Within DFT-HSE06, post-aragonite strontium carbonate (No. 59) is found to have a cell volume per atom of 11.9 Å3/atom. In experiments on SrCO3 (Pnma), the volume is 12.95 Å³/atom (diffraction).
Within SevenNet-0+D3(BJ) (machine-learned potential), Cu<sub>2</sub>Ga<sub>2</sub>SiGeSe<sub>8</sub> (No. 5) is found to have an isotropic shear modulus μ (Hill approximation) of 18.19 GPa, a Young's modulus E in the Hill approximation of 47.49 GPa, a ν<sub>VRH</sub> of 0.305, an aggregate compressional wave velocity V<sub>P</sub> of 3.533 km/s, an isotropic aggregate V<sub>S</sub> of 1.871 km/s and a Debye temperature Θ<sub>D</sub> from the average sound velocity of 219.6 K.